First-principles data

Calculations on B1 RbF with SCAN yield a volume of 22.1 Å3/atom. In experiments on it, the volume is 22.43 Å³/atom (diffraction).